| Formula | Symmetry | Case | Theory | Remark | Result | experimental value |
|---|---|---|---|---|---|---|
| enargite-type Cu₃PS₄ | - | (010) in-plane biaxial strain of -0.5% | PET-OMAD-S (machine-learned potential) | - | volume 17 Å³ per atom | unstrained Cu3PS4 (Pmn21): volume = 17.52 Å³/atom (diffraction) |
| Ag₂Cs₂S₃SeZr | P1, no. 1 | - | r²SCAN | - | elastic Debye temperature 183.3 K | - |
| Al₅TaTi₄ | P4/mmm, no. 123 | - | HSE06 | - | density of states within about 0.2 eV of the Fermi level 0.549 states/eV per atom | - |
| EuFCl | P4/nmm | - | HSE06 | - | computed band gap 3.3 eV | - |
| Br₄Cl₂CsLiSn | C2, no. 5 | (001) in-plane biaxial strain of -1% | SG4 | - | volume 35 Å³ per atom | - |
| ordered Mg₀.₂Cd₀.₈Se | R3m, no. 160 | - | PBEsol | without LO-TO splitting | top optical phonon 294 cm⁻¹ | - |
| ZrTaC | C2/m | - | PBEsol | - | lowest optical phonon at the zone centre (negative if imaginary) 130.5 cm⁻¹ | - |
| Cu3In | P63/mmc | - | HSE06 | - | density of states within about 0.2 eV of the Fermi level 0.278 states/eV per atom | - |
| Ag₂Pd₃PtS₆ | P3̄m1, no. 164 | at 16 GPa | HSE06 | - | lowest optical phonon at the zone centre (negative if imaginary) 77.37 cm⁻¹ | - |
| AlGa₂Sb₃ | C222₁, no. 20 | - | PBEsol | without LO-TO splitting | top optical phonon 313 cm⁻¹ | - |
| TaRu4Al3 | P4/mmm | - | PBEsol | - | lowest optical phonon at the zone centre (negative if imaginary) 131.5 cm⁻¹; resistivity from phonons at 300 K (in the basal plane) 11.44 μΩ cm; resistivity from phonons at 300 K (along c) 11.48 μΩ cm; electron-phonon coupling constant λ 0.229; electrons' mean free path at 300 K 11.98 nm | - |
| O₈ScV₂Y | I4̄, no. 82 | +1.5% equibiaxial strain in (001), other strain components zero | r²SCAN | - | energy relative to the unstrained cell 6.207 meV/atom; mean in-plane stress, positive in tension 5.720 GPa | - |
| ordered Ta₀.₅Nb₀.₅Co₅ | C2/m, no. 12 | - | SCAN+rVV10 | doubtful: it includes the strain energy of another functional's geometry | energy of formation 0.0 eV per atom | - |
| Pb₆Te₇Zn | I4/mmm, no. 139 | - | PBEsol | without LO-TO splitting | top optical phonon 150 cm⁻¹ | - |
| ordered CaAs₀.₂₅P₂.₇₅ | P1, no. 1 | - | r²SCAN | - | volume 22 Å³ per atom | - |
| GeLiOsTa | F4̄3m, no. 216 | - | r²SCAN | - | mean electron mass 0.37 electron masses | - |